Simulation summary

In the lab, WS2 (P63/mmc) shows a thermal conductivity of 53 W/(m K) (bilayer). At the Boltzmann equation in PET-MAD, on a structure that the potential relaxed and DFT didn't level, 2H-WS₂ (temperature: 300) shows an isotropic average of the lattice thermal conductivity κl at 300 K from MLP-based BTE calculations of 97.72 W m⁻¹ K⁻¹, an isotropic average of κl at 300 K in the absence of isotopic disorder (MLFF-based Boltzmann transport calculation) of 126.48 W m⁻¹ K⁻¹, a MLIP-BTE average phonon linewidth normalized by frequency at 300 K of 0.22 %, a proportion of lattice thermal conductivity due to interband phonon tunnelling at 300 K (Boltzmann transport, machine-learned interatomic potential) of 0.03 %, a relative contribution of four-phonon processes to the scattering of heat-carrying modes at 300 K, from the Boltzmann transport equation with a machine-learned potential of 6.1 % and a phonon mean-free-path at a normalised accumulated thermal conductivity of 0.5 at 300 K (Peierls–Boltzmann equation, ML interatomic potential) of 271.4 nm. At the Boltzmann equation in PET-MAD, on a structure that the potential relaxed and DFT didn't level, AgAlSi2As4 in I-4 (temperature: 300) shows an isotropic average of the lattice thermal conductivity κl at 300 K from MLP-based BTE calculations of 7.47 W m⁻¹ K⁻¹, a largest principal value of the lattice thermal conductivity tensor at 300 K (machine learning interatomic potential, phonon BTE) of 8.22 W m⁻¹ K⁻¹, a phonon thermal conductivity κph in the direction where it is lowest, from the Boltzmann equation with an ML potential at 300 K of 5.98 W m⁻¹ K⁻¹, a κL anisotropy (max/min) at 300 K from the phonon BTE with an ML potential of 1.38, an isotropic average of κl at 300 K in the absence of isotopic disorder (MLFF-based Boltzmann transport calculation) of 7.52 W m⁻¹ K⁻¹ and a MLIP-BTE average phonon linewidth normalized by frequency at 300 K of 0.87 %. As measured, VO2 (P21/c) has a thermal conductivity of 3.5 W/(m K) (polycrystal, 99% dense, 295 K, laser flash). According to Boltzmann equation in PET-OMat, on a structure that the potential relaxed and DFT didn't, VO₂(M1) in P2₁/c (temperature: 300) (remark: without scattering by spins) has an isotropic average of the lattice thermal conductivity κl at 300 K from MLP-based BTE calculations of 14.11 W m⁻¹ K⁻¹, a largest principal value of the lattice thermal conductivity tensor at 300 K (machine learning interatomic potential, phonon BTE) of 16.42 W m⁻¹ K⁻¹, a phonon thermal conductivity κph in the direction where it is lowest, from the Boltzmann equation with an ML potential at 300 K of 12.95 W m⁻¹ K⁻¹, a κL anisotropy (max/min) at 300 K from the phonon BTE with an ML potential of 1.27, an isotropic average of κl at 300 K in the absence of isotopic disorder (MLFF-based Boltzmann transport calculation) of 14.14 W m⁻¹ K⁻¹ and a lattice thermal conductivity κa at 300 K (Boltzmann transport, ML potential) of 12.95 W m⁻¹ K⁻¹. According to Boltzmann equation in PET-MAD, on a structure that the potential relaxed and DFT didn't, HgGa₂SiSb₄ in I-42m (temperature: 300) has an isotropic average of the lattice thermal conductivity κl at 300 K from MLP-based BTE calculations of 6.12 W m⁻¹ K⁻¹, a largest principal value of the lattice thermal conductivity tensor at 300 K (machine learning interatomic potential, phonon BTE) of 6.54 W m⁻¹ K⁻¹, a phonon thermal conductivity κph in the direction where it is lowest, from the Boltzmann equation with an ML potential at 300 K of 5.30 W m⁻¹ K⁻¹, a κL anisotropy (max/min) at 300 K from the phonon BTE with an ML potential of 1.23, an isotropic average of κl at 300 K in the absence of isotopic disorder (MLFF-based Boltzmann transport calculation) of 6.18 W m⁻¹ K⁻¹ and a MLIP-BTE average phonon linewidth normalized by frequency at 300 K of 0.83 %. At the Boltzmann equation in PET-MAD, on a structure that the potential relaxed and DFT didn't level, CsCuSiTe₃ in P2₁3 (temperature: 300) shows an isotropic average of the lattice thermal conductivity κl at 300 K from MLP-based BTE calculations of 0.26 W m⁻¹ K⁻¹, a largest principal value of the lattice thermal conductivity tensor at 300 K (machine learning interatomic potential, phonon BTE) of 0.26 W m⁻¹ K⁻¹, a phonon thermal conductivity κph in the direction where it is lowest, from the Boltzmann equation with an ML potential at 300 K of 0.26 W m⁻¹ K⁻¹, a κL anisotropy (max/min) at 300 K from the phonon BTE with an ML potential of 1.00, an isotropic average of κl at 300 K in the absence of isotopic disorder (MLFF-based Boltzmann transport calculation) of 0.26 W m⁻¹ K⁻¹ and a MLIP-BTE average phonon linewidth normalized by frequency at 300 K of 3.87 %. At the Boltzmann equation in PET-MAD, on a structure that the potential relaxed and DFT didn't level, Sr9Pb3Cu6Sn6Sb2Se32 in R3 (temperature: 300) shows an isotropic average of the lattice thermal conductivity κl at 300 K from MLP-based BTE calculations of 0.33 W m⁻¹ K⁻¹, a largest principal value of the lattice thermal conductivity tensor at 300 K (machine learning interatomic potential, phonon BTE) of 0.34 W m⁻¹ K⁻¹, a phonon thermal conductivity κph in the direction where it is lowest, from the Boltzmann equation with an ML potential at 300 K of 0.33 W m⁻¹ K⁻¹, a κL anisotropy (max/min) at 300 K from the phonon BTE with an ML potential of 1.03, an isotropic average of κl at 300 K in the absence of isotopic disorder (MLFF-based Boltzmann transport calculation) of 0.33 W m⁻¹ K⁻¹ and a MLIP-BTE average phonon linewidth normalized by frequency at 300 K of 6.68 %. According to Boltzmann equation in PET-MAD, on a structure that the potential relaxed and DFT didn't, LaAsO₄ in I4₁/a (temperature: 300) has an isotropic average of the lattice thermal conductivity κl at 300 K from MLP-based BTE calculations of 6.90 W m⁻¹ K⁻¹, a largest principal value of the lattice thermal conductivity tensor at 300 K (machine learning interatomic potential, phonon BTE) of 7.88 W m⁻¹ K⁻¹, a phonon thermal conductivity κph in the direction where it is lowest, from the Boltzmann equation with an ML potential at 300 K of 4.93 W m⁻¹ K⁻¹, a κL anisotropy (max/min) at 300 K from the phonon BTE with an ML potential of 1.60, an isotropic average of κl at 300 K in the absence of isotopic disorder (MLFF-based Boltzmann transport calculation) of 6.90 W m⁻¹ K⁻¹ and a MLIP-BTE average phonon linewidth normalized by frequency at 300 K of 1.32 %. According to Boltzmann equation in PET-OMat, on a structure that the potential relaxed and DFT didn't, indium vanadium oxide (InV₇O₁₈) in P1 (temperature: 300) has an isotropic average of the lattice thermal conductivity κl at 300 K from MLP-based BTE calculations of 0.79 W m⁻¹ K⁻¹, a largest principal value of the lattice thermal conductivity tensor at 300 K (machine learning interatomic potential, phonon BTE) of 0.96 W m⁻¹ K⁻¹, a phonon thermal conductivity κph in the direction where it is lowest, from the Boltzmann equation with an ML potential at 300 K of 0.61 W m⁻¹ K⁻¹, a κL anisotropy (max/min) at 300 K from the phonon BTE with an ML potential of 1.56, an isotropic average of κl at 300 K in the absence of isotopic disorder (MLFF-based Boltzmann transport calculation) of 0.79 W m⁻¹ K⁻¹ and a MLIP-BTE average phonon linewidth normalized by frequency at 300 K of 7.65 %. At the Boltzmann equation in PET-MAD, on a structure that the potential relaxed and DFT didn't level, lanthanum copper oxide (LaCuO₂) in R-3m (temperature: 300) shows an isotropic average of the lattice thermal conductivity κl at 300 K from MLP-based BTE calculations of 14.78 W m⁻¹ K⁻¹, a largest principal value of the lattice thermal conductivity tensor at 300 K (machine learning interatomic potential, phonon BTE) of 16.04 W m⁻¹ K⁻¹, a phonon thermal conductivity κph in the direction where it is lowest, from the Boltzmann equation with an ML potential at 300 K of 14.15 W m⁻¹ K⁻¹, a κL anisotropy (max/min) at 300 K from the phonon BTE with an ML potential of 1.13, an isotropic average of κl at 300 K in the absence of isotopic disorder (MLFF-based Boltzmann transport calculation) of 14.83 W m⁻¹ K⁻¹ and a MLIP-BTE average phonon linewidth normalized by frequency at 300 K of 2.68 %. According to Boltzmann equation in PET-MAD, on a structure that the potential relaxed and DFT didn't, gallium iridium selenide (GaIrSe₃) in Pnma (temperature: 300) has an isotropic average of the lattice thermal conductivity κl at 300 K from MLP-based BTE calculations of 11.49 W m⁻¹ K⁻¹, a largest principal value of the lattice thermal conductivity tensor at 300 K (machine learning interatomic potential, phonon BTE) of 23.26 W m⁻¹ K⁻¹, a phonon thermal conductivity κph in the direction where it is lowest, from the Boltzmann equation with an ML potential at 300 K of 5.34 W m⁻¹ K⁻¹, a κL anisotropy (max/min) at 300 K from the phonon BTE with an ML potential of 4.36, an isotropic average of κl at 300 K in the absence of isotopic disorder (MLFF-based Boltzmann transport calculation) of 11.75 W m⁻¹ K⁻¹ and a MLIP-BTE average phonon linewidth normalized by frequency at 300 K of 0.63 %. At the Boltzmann equation in PET-OMat, on a structure that the potential relaxed and DFT didn't level, CaDy₂Ta₂WN₆ in Cmcm (temperature: 300) shows an isotropic average of the lattice thermal conductivity κl at 300 K from MLP-based BTE calculations of 21.94 W m⁻¹ K⁻¹, a largest principal value of the lattice thermal conductivity tensor at 300 K (machine learning interatomic potential, phonon BTE) of 25.78 W m⁻¹ K⁻¹, a phonon thermal conductivity κph in the direction where it is lowest, from the Boltzmann equation with an ML potential at 300 K of 18.36 W m⁻¹ K⁻¹, a κL anisotropy (max/min) at 300 K from the phonon BTE with an ML potential of 1.40, an isotropic average of κl at 300 K in the absence of isotopic disorder (MLFF-based Boltzmann transport calculation) of 22.93 W m⁻¹ K⁻¹ and a MLIP-BTE average phonon linewidth normalized by frequency at 300 K of 0.47 %. At the Boltzmann equation in PET-OMat, on a structure that the potential relaxed and DFT didn't level, LuBO₃ in C2/c (temperature: 300) shows an isotropic average of the lattice thermal conductivity κl at 300 K from MLP-based BTE calculations of 3.53 W m⁻¹ K⁻¹, an isotropic average of κl at 300 K in the absence of isotopic disorder (MLFF-based Boltzmann transport calculation) of 3.54 W m⁻¹ K⁻¹, a MLIP-BTE average phonon linewidth normalized by frequency at 300 K of 3.01 %, a proportion of lattice thermal conductivity due to interband phonon tunnelling at 300 K (Boltzmann transport, machine-learned interatomic potential) of 12.54 %, a relative contribution of four-phonon processes to the scattering of heat-carrying modes at 300 K, from the Boltzmann transport equation with a machine-learned potential of 5.1 % and a phonon mean-free-path at a normalised accumulated thermal conductivity of 0.5 at 300 K (Peierls–Boltzmann equation, ML interatomic potential) of 51.6 nm. According to Boltzmann equation in PET-MAD, on a structure that the potential relaxed and DFT didn't, NaSc₅Ni₄Bi₄Te₂ in P3m1 (temperature: 300) has an isotropic average of the lattice thermal conductivity κl at 300 K from MLP-based BTE calculations of 3.18 W m⁻¹ K⁻¹, a largest principal value of the lattice thermal conductivity tensor at 300 K (machine learning interatomic potential, phonon BTE) of 4.23 W m⁻¹ K⁻¹, a phonon thermal conductivity κph in the direction where it is lowest, from the Boltzmann equation with an ML potential at 300 K of 1.08 W m⁻¹ K⁻¹, a κL anisotropy (max/min) at 300 K from the phonon BTE with an ML potential of 3.92, an isotropic average of κl at 300 K in the absence of isotopic disorder (MLFF-based Boltzmann transport calculation) of 3.21 W m⁻¹ K⁻¹ and a MLIP-BTE average phonon linewidth normalized by frequency at 300 K of 1.33 %. At the Boltzmann equation in PET-MAD, on a structure that the potential relaxed and DFT didn't level, GeS₂ in P4₂/nmc (temperature: 300) shows an isotropic average of the lattice thermal conductivity κl at 300 K from MLP-based BTE calculations of 24.04 W m⁻¹ K⁻¹, a largest principal value of the lattice thermal conductivity tensor at 300 K (machine learning interatomic potential, phonon BTE) of 35.83 W m⁻¹ K⁻¹, a phonon thermal conductivity κph in the direction where it is lowest, from the Boltzmann equation with an ML potential at 300 K of 0.47 W m⁻¹ K⁻¹, a κL anisotropy (max/min) at 300 K from the phonon BTE with an ML potential of 76.79, an isotropic average of κl at 300 K in the absence of isotopic disorder (MLFF-based Boltzmann transport calculation) of 25.22 W m⁻¹ K⁻¹ and a MLIP-BTE average phonon linewidth normalized by frequency at 300 K of 0.80 %. According to Boltzmann equation in PET-OMat, on a structure that the potential relaxed and DFT didn't, TlNpO4 in P21/c (temperature: 300) has an isotropic average of the lattice thermal conductivity κl at 300 K from MLP-based BTE calculations of 0.80 W m⁻¹ K⁻¹, a largest principal value of the lattice thermal conductivity tensor at 300 K (machine learning interatomic potential, phonon BTE) of 1.11 W m⁻¹ K⁻¹, a phonon thermal conductivity κph in the direction where it is lowest, from the Boltzmann equation with an ML potential at 300 K of 0.21 W m⁻¹ K⁻¹, a κL anisotropy (max/min) at 300 K from the phonon BTE with an ML potential of 5.32, an isotropic average of κl at 300 K in the absence of isotopic disorder (MLFF-based Boltzmann transport calculation) of 0.80 W m⁻¹ K⁻¹ and a MLIP-BTE average phonon linewidth normalized by frequency at 300 K of 7.92 %. At the Boltzmann equation in PET-MAD, on a structure that the potential relaxed and DFT didn't level, Mg₄GeW₂O₁₂ in R-3 (temperature: 300) shows an isotropic average of the lattice thermal conductivity κl at 300 K from MLP-based BTE calculations of 7.15 W m⁻¹ K⁻¹, a largest principal value of the lattice thermal conductivity tensor at 300 K (machine learning interatomic potential, phonon BTE) of 7.68 W m⁻¹ K⁻¹, a phonon thermal conductivity κph in the direction where it is lowest, from the Boltzmann equation with an ML potential at 300 K of 6.09 W m⁻¹ K⁻¹, a κL anisotropy (max/min) at 300 K from the phonon BTE with an ML potential of 1.26, an isotropic average of κl at 300 K in the absence of isotopic disorder (MLFF-based Boltzmann transport calculation) of 7.20 W m⁻¹ K⁻¹ and a MLIP-BTE average phonon linewidth normalized by frequency at 300 K of 1.85 %. At the Boltzmann equation in PET-MAD, on a structure that the potential relaxed and DFT didn't level, delafossite CuRhO₂ (temperature: 300) shows an isotropic average of the lattice thermal conductivity κl at 300 K from MLP-based BTE calculations of 46.82 W m⁻¹ K⁻¹, a largest principal value of the lattice thermal conductivity tensor at 300 K (machine learning interatomic potential, phonon BTE) of 49.82 W m⁻¹ K⁻¹, a phonon thermal conductivity κph in the direction where it is lowest, from the Boltzmann equation with an ML potential at 300 K of 45.33 W m⁻¹ K⁻¹, a κL anisotropy (max/min) at 300 K from the phonon BTE with an ML potential of 1.10, an isotropic average of κl at 300 K in the absence of isotopic disorder (MLFF-based Boltzmann transport calculation) of 47.83 W m⁻¹ K⁻¹ and a MLIP-BTE average phonon linewidth normalized by frequency at 300 K of 2.88 %. According to Boltzmann equation in PET-MAD, on a structure that the potential relaxed and DFT didn't, BeAlON in R3m (temperature: 300, grain: 20) has an isotropic average of the lattice thermal conductivity κl at 300 K from MLP-based BTE calculations of 12.30 W m⁻¹ K⁻¹, a largest principal value of the lattice thermal conductivity tensor at 300 K (machine learning interatomic potential, phonon BTE) of 16.72 W m⁻¹ K⁻¹, a phonon thermal conductivity κph in the direction where it is lowest, from the Boltzmann equation with an ML potential at 300 K of 10.09 W m⁻¹ K⁻¹, a κL anisotropy (max/min) at 300 K from the phonon BTE with an ML potential of 1.66, an isotropic average of κl at 300 K in the absence of isotopic disorder (MLFF-based Boltzmann transport calculation) of 12.31 W m⁻¹ K⁻¹ and a MLIP-BTE average phonon linewidth normalized by frequency at 300 K of 5.64 %. At the Boltzmann equation in PET-OMAD, on a structure that the potential relaxed and DFT didn't level, platinum hafnium sulfide (PtHf₁₁S₂₄) in P-31m (temperature: 300) shows an isotropic average of the lattice thermal conductivity κl at 300 K from MLP-based BTE calculations of 2.32 W m⁻¹ K⁻¹, a largest principal value of the lattice thermal conductivity tensor at 300 K (machine learning interatomic potential, phonon BTE) of 2.99 W m⁻¹ K⁻¹, a phonon thermal conductivity κph in the direction where it is lowest, from the Boltzmann equation with an ML potential at 300 K of 0.98 W m⁻¹ K⁻¹, a κL anisotropy (max/min) at 300 K from the phonon BTE with an ML potential of 3.04, an isotropic average of κl at 300 K in the absence of isotopic disorder (MLFF-based Boltzmann transport calculation) of 2.33 W m⁻¹ K⁻¹ and a MLIP-BTE average phonon linewidth normalized by frequency at 300 K of 3.80 %. According to Boltzmann equation in PET-MAD, on a structure that the potential relaxed and DFT didn't, Ag₂CdGeTe₄ in Pc (temperature: 300) has an isotropic average of the lattice thermal conductivity κl at 300 K from MLP-based BTE calculations of 0.89 W m⁻¹ K⁻¹, a largest principal value of the lattice thermal conductivity tensor at 300 K (machine learning interatomic potential, phonon BTE) of 0.93 W m⁻¹ K⁻¹, a phonon thermal conductivity κph in the direction where it is lowest, from the Boltzmann equation with an ML potential at 300 K of 0.86 W m⁻¹ K⁻¹, a κL anisotropy (max/min) at 300 K from the phonon BTE with an ML potential of 1.08, an isotropic average of κl at 300 K in the absence of isotopic disorder (MLFF-based Boltzmann transport calculation) of 0.89 W m⁻¹ K⁻¹ and a MLIP-BTE average phonon linewidth normalized by frequency at 300 K of 5.20 %. At the Boltzmann equation in PET-MAD, on a structure that the potential relaxed and DFT didn't level, HgCdS2 in I-42d (temperature: 300, grain: 50) shows an isotropic average of the lattice thermal conductivity κl at 300 K from MLP-based BTE calculations of 0.62 W m⁻¹ K⁻¹, a largest principal value of the lattice thermal conductivity tensor at 300 K (machine learning interatomic potential, phonon BTE) of 0.66 W m⁻¹ K⁻¹, a phonon thermal conductivity κph in the direction where it is lowest, from the Boltzmann equation with an ML potential at 300 K of 0.60 W m⁻¹ K⁻¹, a κL anisotropy (max/min) at 300 K from the phonon BTE with an ML potential of 1.10, an isotropic average of κl at 300 K in the absence of isotopic disorder (MLFF-based Boltzmann transport calculation) of 0.62 W m⁻¹ K⁻¹ and a MLIP-BTE average phonon linewidth normalized by frequency at 300 K of 6.47 %. According to Boltzmann equation in PET-MAD, on a structure that the potential relaxed and DFT didn't, ZrSnO4 in Pmmm (temperature: 300) has an isotropic average of the lattice thermal conductivity κl at 300 K from MLP-based BTE calculations of 23.11 W m⁻¹ K⁻¹, a largest principal value of the lattice thermal conductivity tensor at 300 K (machine learning interatomic potential, phonon BTE) of 31.79 W m⁻¹ K⁻¹, a phonon thermal conductivity κph in the direction where it is lowest, from the Boltzmann equation with an ML potential at 300 K of 18.76 W m⁻¹ K⁻¹, a κL anisotropy (max/min) at 300 K from the phonon BTE with an ML potential of 1.69, an isotropic average of κl at 300 K in the absence of isotopic disorder (MLFF-based Boltzmann transport calculation) of 23.78 W m⁻¹ K⁻¹ and a MLIP-BTE average phonon linewidth normalized by frequency at 300 K of 1.30 %. At the Boltzmann equation in PET-MAD, on a structure that the potential relaxed and DFT didn't level, CsTlBa₂V₂O₈ in P2₁ (temperature: 300) shows an isotropic average of the lattice thermal conductivity κl at 300 K from MLP-based BTE calculations of 0.55 W m⁻¹ K⁻¹, a largest principal value of the lattice thermal conductivity tensor at 300 K (machine learning interatomic potential, phonon BTE) of 0.64 W m⁻¹ K⁻¹, a phonon thermal conductivity κph in the direction where it is lowest, from the Boltzmann equation with an ML potential at 300 K of 0.47 W m⁻¹ K⁻¹, a κL anisotropy (max/min) at 300 K from the phonon BTE with an ML potential of 1.37, an isotropic average of κl at 300 K in the absence of isotopic disorder (MLFF-based Boltzmann transport calculation) of 0.55 W m⁻¹ K⁻¹ and a MLIP-BTE average phonon linewidth normalized by frequency at 300 K of 7.59 %. According to Boltzmann equation in PET-MAD, on a structure that the potential relaxed and DFT didn't, Hg2BeTe3 in Cc (temperature: 300) has an isotropic average of the lattice thermal conductivity κl at 300 K from MLP-based BTE calculations of 0.94 W m⁻¹ K⁻¹, an isotropic average of κl at 300 K in the absence of isotopic disorder (MLFF-based Boltzmann transport calculation) of 0.94 W m⁻¹ K⁻¹, a MLIP-BTE average phonon linewidth normalized by frequency at 300 K of 3.79 %, a proportion of lattice thermal conductivity due to interband phonon tunnelling at 300 K (Boltzmann transport, machine-learned interatomic potential) of 9.90 %, a relative contribution of four-phonon processes to the scattering of heat-carrying modes at 300 K, from the Boltzmann transport equation with a machine-learned potential of 20.9 % and a phonon mean-free-path at a normalised accumulated thermal conductivity of 0.5 at 300 K (Peierls–Boltzmann equation, ML interatomic potential) of 70.9 nm. According to Boltzmann equation in PET-MAD, on a structure that the potential relaxed and DFT didn't, bismuth oxide (BiO₂) in C2/c (temperature: 300) has an isotropic average of the lattice thermal conductivity κl at 300 K from MLP-based BTE calculations of 4.52 W m⁻¹ K⁻¹, a largest principal value of the lattice thermal conductivity tensor at 300 K (machine learning interatomic potential, phonon BTE) of 6.03 W m⁻¹ K⁻¹, a phonon thermal conductivity κph in the direction where it is lowest, from the Boltzmann equation with an ML potential at 300 K of 3.45 W m⁻¹ K⁻¹, a κL anisotropy (max/min) at 300 K from the phonon BTE with an ML potential of 1.75, an isotropic average of κl at 300 K in the absence of isotopic disorder (MLFF-based Boltzmann transport calculation) of 4.52 W m⁻¹ K⁻¹ and a MLIP-BTE average phonon linewidth normalized by frequency at 300 K of 2.13 %. According to Boltzmann equation in PET-MAD, on a structure that the potential relaxed and DFT didn't, AcTeS in P2₁/c (temperature: 300) has an isotropic average of the lattice thermal conductivity κl at 300 K from MLP-based BTE calculations of 1.75 W m⁻¹ K⁻¹, a largest principal value of the lattice thermal conductivity tensor at 300 K (machine learning interatomic potential, phonon BTE) of 2.06 W m⁻¹ K⁻¹, a phonon thermal conductivity κph in the direction where it is lowest, from the Boltzmann equation with an ML potential at 300 K of 1.44 W m⁻¹ K⁻¹, a κL anisotropy (max/min) at 300 K from the phonon BTE with an ML potential of 1.43, an isotropic average of κl at 300 K in the absence of isotopic disorder (MLFF-based Boltzmann transport calculation) of 1.76 W m⁻¹ K⁻¹ and a MLIP-BTE average phonon linewidth normalized by frequency at 300 K of 2.34 %. According to Boltzmann equation in PET-MAD, on a structure that the potential relaxed and DFT didn't, zinc beryllium telluride (ZnBe₂Te₃) in P3m1 (temperature: 300) has an isotropic average of the lattice thermal conductivity κl at 300 K from MLP-based BTE calculations of 24.38 W m⁻¹ K⁻¹, a largest principal value of the lattice thermal conductivity tensor at 300 K (machine learning interatomic potential, phonon BTE) of 26.78 W m⁻¹ K⁻¹, a phonon thermal conductivity κph in the direction where it is lowest, from the Boltzmann equation with an ML potential at 300 K of 19.58 W m⁻¹ K⁻¹, a κL anisotropy (max/min) at 300 K from the phonon BTE with an ML potential of 1.37, an isotropic average of κl at 300 K in the absence of isotopic disorder (MLFF-based Boltzmann transport calculation) of 27.30 W m⁻¹ K⁻¹ and a MLIP-BTE average phonon linewidth normalized by frequency at 300 K of 0.62 %. At the Boltzmann equation in PET-MAD, on a structure that the potential relaxed and DFT didn't level, CsMgSb in P4/nmm (temperature: 300) shows an isotropic average of the lattice thermal conductivity κl at 300 K from MLP-based BTE calculations of 2.20 W m⁻¹ K⁻¹, a largest principal value of the lattice thermal conductivity tensor at 300 K (machine learning interatomic potential, phonon BTE) of 2.80 W m⁻¹ K⁻¹, a phonon thermal conductivity κph in the direction where it is lowest, from the Boltzmann equation with an ML potential at 300 K of 0.98 W m⁻¹ K⁻¹, a κL anisotropy (max/min) at 300 K from the phonon BTE with an ML potential of 2.86, an isotropic average of κl at 300 K in the absence of isotopic disorder (MLFF-based Boltzmann transport calculation) of 2.22 W m⁻¹ K⁻¹ and a MLIP-BTE average phonon linewidth normalized by frequency at 300 K of 1.72 %. According to Boltzmann equation in PET-MAD, on a structure that the potential relaxed and DFT didn't, strontium lead oxide (Sr₄PbO₅) in I4 (temperature: 300) has an isotropic average of the lattice thermal conductivity κl at 300 K from MLP-based BTE calculations of 1.91 W m⁻¹ K⁻¹, a largest principal value of the lattice thermal conductivity tensor at 300 K (machine learning interatomic potential, phonon BTE) of 2.01 W m⁻¹ K⁻¹, a phonon thermal conductivity κph in the direction where it is lowest, from the Boltzmann equation with an ML potential at 300 K of 1.86 W m⁻¹ K⁻¹, a κL anisotropy (max/min) at 300 K from the phonon BTE with an ML potential of 1.08, an isotropic average of κl at 300 K in the absence of isotopic disorder (MLFF-based Boltzmann transport calculation) of 1.91 W m⁻¹ K⁻¹ and a MLIP-BTE average phonon linewidth normalized by frequency at 300 K of 7.11 %. According to Boltzmann equation in PET-MAD, on a structure that the potential relaxed and DFT didn't, lithium indium tin oxide (LiInSn₃O₈) in P6₃mc (temperature: 300) has an isotropic average of the lattice thermal conductivity κl at 300 K from MLP-based BTE calculations of 12.08 W m⁻¹ K⁻¹, a largest principal value of the lattice thermal conductivity tensor at 300 K (machine learning interatomic potential, phonon BTE) of 13.63 W m⁻¹ K⁻¹, a phonon thermal conductivity κph in the direction where it is lowest, from the Boltzmann equation with an ML potential at 300 K of 9.00 W m⁻¹ K⁻¹, a κL anisotropy (max/min) at 300 K from the phonon BTE with an ML potential of 1.51, an isotropic average of κl at 300 K in the absence of isotopic disorder (MLFF-based Boltzmann transport calculation) of 12.40 W m⁻¹ K⁻¹ and a MLIP-BTE average phonon linewidth normalized by frequency at 300 K of 1.15 %. According to Boltzmann equation in PET-MAD, on a structure that the potential relaxed and DFT didn't, ZnAl₃As₃Se in R3m (temperature: 300) has an isotropic average of the lattice thermal conductivity κl at 300 K from MLP-based BTE calculations of 19.32 W m⁻¹ K⁻¹, a largest principal value of the lattice thermal conductivity tensor at 300 K (machine learning interatomic potential, phonon BTE) of 20.12 W m⁻¹ K⁻¹, a phonon thermal conductivity κph in the direction where it is lowest, from the Boltzmann equation with an ML potential at 300 K of 17.72 W m⁻¹ K⁻¹, a κL anisotropy (max/min) at 300 K from the phonon BTE with an ML potential of 1.14, an isotropic average of κl at 300 K in the absence of isotopic disorder (MLFF-based Boltzmann transport calculation) of 19.77 W m⁻¹ K⁻¹ and a MLIP-BTE average phonon linewidth normalized by frequency at 300 K of 0.66 %. At the Boltzmann equation in PET-MAD, on a structure that the potential relaxed and DFT didn't level, Ag₇Mg₃Co₇Pt₃Au₆O₂₆ in R3 (temperature: 300, grain: 50) shows an isotropic average of the lattice thermal conductivity κl at 300 K from MLP-based BTE calculations of 10.78 W m⁻¹ K⁻¹, a largest principal value of the lattice thermal conductivity tensor at 300 K (machine learning interatomic potential, phonon BTE) of 13.10 W m⁻¹ K⁻¹, a phonon thermal conductivity κph in the direction where it is lowest, from the Boltzmann equation with an ML potential at 300 K of 9.62 W m⁻¹ K⁻¹, a κL anisotropy (max/min) at 300 K from the phonon BTE with an ML potential of 1.36, an isotropic average of κl at 300 K in the absence of isotopic disorder (MLFF-based Boltzmann transport calculation) of 10.91 W m⁻¹ K⁻¹ and a MLIP-BTE average phonon linewidth normalized by frequency at 300 K of 0.60 %.